Simulation summary

1. WS₂ (#194): MACE-MPA-0+D3(BJ) (machine-learned potential) volume 17.9 Å³/atom; vs expt.: volume = 17.68 Å³/atom (diffraction)